Task: estimate the HSE06 result for Rb₂InBiBr₄Cl₂ (space group P1, triclinic).
Answer: atomic volume 40 Å³/atom

Q: What does PET-OMat-S (machine-learned potential) give for Sr₂InTaO₆ (space group Fm3̄m, cubic)?
A: The atomic volume is 14 Å³/atom.
Measurements on it find a volume of 13.84 Å³/atom (diffraction).

Task: estimate the MS1 result for TaSb₂N₃ (space group P4/mmm, tetragonal).
Answer: atomic volume 14 Å³/atom

Q: What does MACE-MPA-0 (machine-learned potential) give for Au2Cu3 (space group R-3m)?
A: The atomic volume is 15 Å³/atom.

Q: What does r²SCAN give for BaSr₂Pb₃Se₄S₂ (space group C2, monoclinic)?
A: The atomic volume is 30 Å³/atom.

Task: estimate the LDA result for Na₃ScO₃ (space group Pm3̄m, cubic).
Answer: atomic volume 12 Å³/atom

Task: estimate the GGA-PBEsol result for K₂SrOsO₆ (space group Fm3̄m, cubic).
Answer: atomic volume 16 Å³/atom

Q: What does GGA-PBEsol give for W₂CGe (space group R3m, rhombohedral)?
A: The atomic volume is 13 Å³/atom.

Task: estimate the HSE06 result for Sc6InN7 (space group Immm).
Answer: atomic volume 11 Å³/atom

Q: What does MACE-MPA-0 (machine-learned potential) give for brownmillerite Ca₂Al₂O₅?
A: The atomic volume is 12 Å³/atom.

Q: What does r²SCAN+rVV10 give for Zn₆SeSTe₄ (space group I222, orthorhombic) (under biaxial strain of -1.6% in the (010) plane)?
A: The atomic volume is 23 Å³/atom.

Task: estimate the LDA result for Mg₄SSe₃ (space group Pm3̄m, cubic) (uniaxial strain ε = -0.5% along [001]).
Answer: atomic volume 19 Å³/atom